α-quartz BeF$_{2}$, (0001) facet, 12.2 Å film / r2SCAN+D4 (remark: doubtful: it includes the strain energy of another functional's geometry) / surface energy 1.0 J/m²
BaSe$_{2}$ (space group C2/c, No. 15) / PBE / mean electron mass 0.15 electron masses
CdInAlS$_{4}$, neutral missing S atom (VS) (next to 3 Cd and 1 In) in a sheet, 28-atom cell, from the pure elements / r2SCAN+D4 (remark: doubtful: it includes the strain energy of another functional's geometry) / defect formation energy 1.6 eV
hcp Cu (space group P6$_{3}$/mmc, No. 194), (0001) facet, 4.1 Å film / CHGNet 0.3.0 (machine-learned potential) / surface energy 0.9 J/m² [lab value: Cu (Fm-3m): mean surface energy = 1.67 J/m²]
Na$_{3}$VO$_{4}$ (space group I$\bar{4}$2m, No. 121), (100) facet, 12.5 Å film / LDA (remark: doubtful: it includes the strain energy of another functional's geometry) / surface energy 0.9 J/m²
ZrMo2O8 (space group P-3m1), sheet, 1 layer / GLLB-SC / calculated band gap 5.6 eV
SnSi$_{3}$ (space group P$\bar{3}$m1, No. 164), (10$\bar{1}$0) facet, 7.0 Å film, hydrogen-capped / PBE / surface energy relative to the bulk and H2 molecules 0.107 J/m²
Sn$_{3}$Si$_{5}$ (space group P3m1, No. 156), substitutional P on the Si site (PSi) (site 4 of 5), 1 in 20 / LDA (remark: doubtful: it includes the strain energy of another functional's geometry) / substitution energy -0.1 eV
Mg$_{4}$Ag$_{3}$Au (space group Im$\bar{3}$m, No. 229) / PBEsol / volume 18 Å³ per atom
Mg3Sn (space group P63/mmc), (0001) surface, 13.0 Å film / PBE (remark: doubtful) / density of states within about 0.2 eV of the Fermi level 0.386 states/eV per atom
γ-Ni, neutral monovacancy (VNi), 27-atom cell, from the pure elements / LDA / defect formation energy 1.8 eV [lab value: Ni (Fm-3m): vacancy formation energy = 160 kJ/mol (approximate, quenched resistivity)]
In4Sb3P (space group P-43m) / PBEsol (remark: doubtful) / transverse speed of sound in a polycrystal 1.675 km/s / elastic Debye temperature 176.4 K
AlSb (space group Cmcm) / PBE+D4+SOC / calculated band gap 0.0 eV [lab value: AlSb (sphalerite, F-43m): band gap = 1.6 eV (298 K)]
m-HfO$_{2}$ / LDA (VWN) / calculated widest gap near the Fermi level 3.876 eV / calculated gap between filled and empty levels 3.876 eV [lab value: band gap = 5.9 eV]
monoclinic AlNbO$_{4}$ / PBE / density 4.228 g/cm³ / mean distance to the nearest neighbour 1.874 Å / lattice constant a 12.25 Å / lattice constant b 3.790 Å / lattice constant c 6.535 Å / β of the conventional cell 107.8 ° [lab value: a = 12.156, b = 3.735, c = 6.489 Å (X-ray powder diffraction, on the paper's own axes)]
Zr$_{3}$Ti$_{2}$N$_{5}$ (space group R$\bar{3}$m, No. 166), neutral N self-interstitial ($\mathrm{N_{i}}$), 40-atom cell, from the pure elements / PBE / defect formation energy 3.5 eV
Al$_{4}$GeO$_{8}$ (space group C2/m, No. 12), (001) facet, 7.6 Å film / HSE06@PBE / calculated band gap 3.4 eV
Sc$_{3}$InGa$_{2}$N$_{6}$ (space group Cm, No. 8), neutral missing Sc atom (VSc) (site 2 of 3), 24-atom cell / RPBE (remark: doubtful: the moment doesn't fit the electron count, so bands are partly filled on this k-mesh) / net spin moment of the cell 2.609 μB / largest spin moment on one atom 0.522 μB
In$_{6}$PAs$_{5}$ (space group P3m1, No. 156), substitutional Se on the As site (SeAs) (site 2 of 5), 1 in 20 / optB88-vdW / calculated gap between filled and empty levels 0.000 eV
Ca$_{3}$BN$_{3}$ (space group P4/mmm, No. 123), neutral missing Ca atom (VCa) (6-fold site), 28-atom cell, from the pure elements / PBEsol (remark: doubtful: it includes the strain energy of another functional's geometry) / defect formation energy 5.4 eV
Ba$_{2}$CaPbO (space group P4/mmm, No. 123) / PBEsol (remark: doubtful: the cell and its end members may not have kept one structure) / energy of mixing from Ba3PbO and Ca3PbO in the Pm-3m structure 63.15 meV/atom
Pd$_{5}$Pt$_{3}$ (space group I4/mmm, No. 139) / WC / density of states within about 0.4 eV of the Fermi level 1.559 states/eV per atom
Ge7C (space group P3m1), neutral Ge vacancy (site 5 of 7), 32-atom cell, Ge-rich / MACE-MPA-0 (machine-learned potential) / defect formation energy 1.4 eV
Zr$_{2}$InC MAX phase, neutral Zr-on-In antisite (ZrIn), 32-atom cell, from the pure elements / PET-MAD-S 1.6 (machine-learned potential) / defect formation energy 1.5 eV